Simulation summary

r2SCAN gives Sn2Sr (Imma, No. 74) a computed band gap of 0.0 eV.
When BNb (Cmcm) is measured, the band gap is 0 eV (a metal, no gap). r2SCAN gives CrB-type BNb (Cmcm, No. 63) a computed band gap of 0.0 eV.